First-principles data

HfScInAl in I4/mmm by r²SCAN -> ρ 7.480 g cm⁻³, average nearest-neighbor distance 2.980 Å, a 4.363 Å, unit cell dimension c 17.04 Å, average nearest-neighbor distance at the 12-coordinate Hf site 3.062 Å
SiGe in P3m1, no. 156, at p = 3 GPa by PBEsol (remark: without LO-TO splitting) -> maximum zone-center phonon frequency (no LO-TO splitting) 420 cm-1 [experimental value: Si0.5Ge0.5 (diamond-type random alloy, Fd-3m): highest zone-centre phonon 490 cm⁻¹ (film, 300 K, Raman scattering)]
Ga2B3P5 in Imm2, no. 44 by PBEsol -> Hill-averaged shear modulus GH 93.67 GPa, aggregate Young's modulus Y (VRH) 224.0 GPa, Poisson's ratio (Voigt–Reuss–Hill average) 0.196, HV (empirical estimate) 14.14 GPa, longitudinal sound speed in the polycrystalline material 8.136 km/s, transverse elastic wave velocity in the polycrystal 5.005 km/s
ZrPtZn in P-62m, no. 189, lattice fixed to that of ZrPtAl by HSE06 (remark: without LO-TO splitting) -> maximum zone-center phonon frequency (no LO-TO splitting) 207 cm-1
AlB3N4 in P-43m, no. 215 by LDA -> mean atomic volume 6.8 A^3/atom
CaMg5As4 in P-3m1, no. 164 by MACE-MPA-0 (machine-learned potential) -> bulk modulus B 52 GPa
YTlSe2 in R-3m, no. 166 by PBEsol -> mean atomic volume 27.8 A^3/atom
Ge2Sn3Si2C in Amm2, no. 38 by SCAN+rVV10 -> formation energy 0.53 eV atom⁻¹
NaPSe3 in C2/m, no. 12 by r²SCAN -> formation energy -0.53 eV atom⁻¹
TiHf2 in Cmmm by HSE06 -> formation energy 0.23 eV atom⁻¹
PbMg3SeTe3 in P3m1 by PBEsol (remark: without LO-TO splitting) -> maximum zone-center phonon frequency (no LO-TO splitting) 288 cm-1
Sr2MnCdO2Se2 in Cm, no. 8, lattice fixed to that of Sr2MnZnO2Se2 by HSEsol -> magnetic moment per atom 0.00 μB per atom
SrMgInZn in R3m by PBEsol (remark: without LO-TO splitting) -> maximum zone-center phonon frequency (no LO-TO splitting) 257 cm-1
tetragonal yttrium disilicide, +0.5% (001) biaxial strain by r2SCAN-L -> theoretical band gap 0.00 eV [experimental value: unstrained YSi2 (phase not stated): band gap 0 eV (metallic, no gap)]
Li2GeS3 (lithium metathiogermanate) in Cc, no. 9 by M06-2X -> theoretical Eg (direct) 6.322 eV
Y2PtCu in P4/mmm, no. 123 by HSE06 -> elastic Debye temperature θD 255.6 K
Al2Se3 (aluminium selenide) in Cc, no. 9 by PET-OMAD-S+D3(BJ) (machine-learned potential) -> formation energy -0.75 eV atom⁻¹ [experimental value: formation enthalpy -566.9 kJ/mol, or -1.175 eV/atom (monoclinic, 298.15 K)]
V3PtN in Pm-3m, no. 221 by LDA -> mean atomic volume 11.5 A^3/atom
SnHgS2 in P3m1, no. 156 by PBEsol (remark: doubtful: it relaxed to a cell whose proportions differ from the given one's by over 8%; without LO-TO splitting) -> maximum zone-center phonon frequency (no LO-TO splitting) 342 cm-1
HfTa2C3 in P-3m1 by PBEsol -> mean atomic volume 13.3 A^3/atom
TiMoSi in P-62m, no. 189 by r²SCAN (remark: doubtful: the average over energy may be far from the value at the Fermi level itself, and can even change the other way) -> N(E) within ~0.2 eV of EF 0.861 states/eV per atom
InAl3As4 in P3m1, no. 156 by GFN1-xTB (tight binding) (remark: without LO-TO splitting) -> maximum zone-center phonon frequency (no LO-TO splitting) 365 cm-1
CdZn3O4 in R3m by r²SCAN (remark: without LO-TO splitting) -> maximum zone-center phonon frequency (no LO-TO splitting) 586 cm-1
GaB2P2Sb in P3m1 by r²SCAN -> effective mass of electrons 0.33 m_0
GaIn2AlN4 in Cmmm, no. 65 by B1WC -> theoretical band gap 1.75 eV
Au2Cu3 in I4/mmm, no. 139 by AM05 -> N(E) within ~0.2 eV of EF 0.298 states/eV per atom
K5AgO2Po in P4/mmm by PBEsol -> bulk modulus B 23 GPa
AgCd2Ga in R3m, no. 160, lattice fixed to that of AgZn2Ga by PBEsol -> N(E) within ~0.2 eV of EF 0.252 states/eV per atom, mean Fermi velocity ⟨vF⟩ 10.54 10⁵ m/s
InGaAl2Sb2As2 in Cm, no. 8, +2.4% [010] uniaxial strain by r²SCAN -> total energy per atom referenced to zero strain 4.137 meV/atom, stress along the uniaxial loading direction (positive for tension) 1.995 GPa
RuCuIr2 in Fm-3m, no. 225 by SCAN -> magnetic moment per atom 0.00 μB per atom
Mg2PdIn in P4/mmm, no. 123 by LDA -> formation energy -0.39 eV atom⁻¹
CaNiS2 in Cmcm, no. 63 by LDA (remark: doubtful: it includes the strain energy of another functional's geometry) -> formation energy -1.27 eV atom⁻¹